DFT results

When monoclinic C10H4F3NO2S (P21/c) (at 2 GPa) is calculated with TASK, the computed E_g (direct) is 3.264 eV.
When monoclinic La6SiC2I6 (C2/m) is calculated with vdW-DF-C09 (remark: doubtful), the conduction-band effective mass is 0.52 m_e.
When Fe2AsTe (P63/mmc) is calculated with MACE-MPA-0 (machine-learned potential) (remark: without LO-TO splitting), the highest Γ-point phonon frequency is 194 cm⁻¹.
When tetragonal VSn4 (I-42m) is calculated with PBEsol, the DOS within ~0.4 eV of E_F is 0.617 states/eV per atom.
When 4H-SiC (P63mc) (+4.5% shear strain between [1-100] and [11-20]) is calculated with MS2, the harmonic average of the effective mass of holes over crystal directions is 0.664 m_e. Measurements on unstrained SiC (4H, P63mc) find a hole mass of 1 m_e (300 K).
When hexagonal OsN3O3Br (P63mc) is calculated with rVV10, the softest optical mode frequency at q = 0 (negative if unstable) is 23.64 cm⁻¹.
We ran HSE06 on BaCaCo2O8 (C2) and found that its net spin moment is 0.17 Bohr magnetons per atom.
We ran PBEsol on Ir5Ni (Cmmm) and found that its DOS within ~0.2 eV of E_F is 1.269 states/eV per atom, its Voigt–Reuss–Hill shear modulus is 192.5 GPa, its VRH Young's modulus is 489.4 GPa, its Poisson's ratio (Voigt–Reuss–Hill average) is 0.271, its longitudinal wave speed c_L in a polycrystal is 5.426 km/s and its transverse wave speed c_T in a polycrystalline solid is 3.041 km/s.
We ran r²SCAN on ZrCrAs (Pnma) (on the lattice of ZrCrP) and found that its DOS within ~0.4 eV of E_F is 0.396 states/eV per atom, its Voigt–Reuss–Hill shear modulus is 108.9 GPa, its VRH Young's modulus is 274.6 GPa, its maximum local spin moment is 2.716 Bohr magnetons, its Poisson's ratio (Voigt–Reuss–Hill average) is 0.261 and its longitudinal wave speed c_L in a polycrystal is 6.550 km/s.
When tetragonal Ti6CoPt (I4/mmm) (-2% biaxial strain in the (001) plane) is calculated with PBEsol (remark: doubtful: the average over energy may be far from the value at the Fermi level itself, and can even change the other way), the DOS within ~0.2 eV of E_F is 1.185 states/eV per atom.
When YGa (Cmcm) (+1% uniaxial strain along [100]) is calculated with HSE06, the computed energy gap is 0.00 eV.
We ran PBEsol on orthorhombic CaV4O10 (Pmm2) (spins alternating (100) planes) and found that its DOS within ~0.4 eV of E_F is 0.287 states/eV per atom, its spin polarization near the Fermi level is 26.03 %, its maximum local spin moment is 0.625 Bohr magnetons and its ΔE with respect to the FM-initialized state is 6.13 meV per V atom.
When trigonal AuNi2InSb (P3m1) is calculated with mBEEF, the DOS within ~0.2 eV of E_F is 0.390 states/eV per atom.
We ran PBEsol on greenockite (CdS) (+1% biaxial strain in the (10-10) plane) and found that its computed E_g (direct) is 1.011 eV. As measured, unstrained CdS (wurtzite, P63mc) has a band gap of 2.5 eV (bulk).
When tetragonal YRu2GeSi (I4mm) is calculated with LDA, the DOS within ~0.2 eV of E_F is 0.538 states/eV per atom.
We ran HSE06 on BeHg3S4 (P-43m) (+2.4% biaxial strain in the (001) plane, other dimensions held) and found that its computed E_g (direct) is 1.348 eV, its strain energy E_s is 11.01 meV per atom and its average of the two in-plane principal stresses (tension taken as positive) is 3.131 GPa.
We ran r²SCAN on monoclinic RuIrAg3Al5 (Cm) and found that its mean distance between the Ag site and its first-shell neighbors is 2.800 Å.
When tetragonal Ti2MnPt2CuIn2 (P-4m2) is calculated with PBEsol+SOC, the net spin moment is 0.24 Bohr magnetons per atom.
When FeIr4Mg3 (P4/mmm) is calculated with LDA, the DOS within ~0.2 eV of E_F is 0.666 states/eV per atom, the spin polarization near the Fermi level is 36.44 % and the maximum local spin moment is 2.460 Bohr magnetons.
We ran WC on wurtzite MgSe (-2.25% uniaxial strain along [11-20]) and found that its conduction-band effective mass is 0.18 m_e.
We ran PBEsol on orthorhombic VTe (Cmcm) (+2.4% uniaxial strain along [100]) and found that its net spin moment is 0.00 Bohr magnetons per atom.
We ran PBEsol on orthorhombic Rh4CuAl3 (Pmmm) (at 3 GPa) and found that its atomic volume is 12.8 Å³ per atom.
When cubic NbPt (Pm-3m) is calculated with vdW-DF-cx (remark: doubtful: it includes the strain energy of another functional's geometry), the energy per atom referenced to the Pmma structure is 381.1 meV per atom.
When monoclinic CaMg5Se6 (C2/m) (-0.8% biaxial strain in the (100) plane) is calculated with HSE06, the conduction-band effective mass is 0.34 m_e.
When tetragonal SnHg3Se4 (I-42m) is calculated with HSE06, the E_f is -0.24 eV/atom.
We ran r²SCAN on Ti2W2Co2NiPt (Cmmm) (+1% biaxial strain in the (001) plane) and found that its computed energy gap is 0.00 eV.
We ran LDA on TaWCo3Cu (R3m) and found that its E_f is -0.06 eV/atom.
When monoclinic Nb2VSiGe5 (C2) is calculated with PBEsol, the atomic volume is 15.1 Å³ per atom.
When orthorhombic CdHgZn2Te4 (Pmm2) (Pm order with 62% unlike pairs) is calculated with PBEsol, the atomic volume is 31.0 Å³ per atom.
We ran HSE06 on tetragonal Fr2AsOF5 (I4mm) (-2.4% uniaxial strain along [110], other dimensions held) and found that its conduction-band effective mass is 0.56 m_e.
When WC-type ZrSe is calculated with LDA, the DOS within ~0.2 eV of E_F is 0.112 states/eV per atom, the Voigt–Reuss–Hill shear modulus is 83.70 GPa, the VRH Young's modulus is 208.7 GPa, the stiffness matrix element C11 is 197.0 GPa, the stiffness matrix element C12 is 81.86 GPa and the stiffness matrix element C13 is 108.5 GPa.
When A15 V3Pd (+0.5% uniaxial strain along [111]) is calculated with MEAM (force field), the atomic volume is 14.3 Å³ per atom. When unstrained V3Pd (Pm-3n) is measured, the volume is 14.07 Å³/atom (diffraction).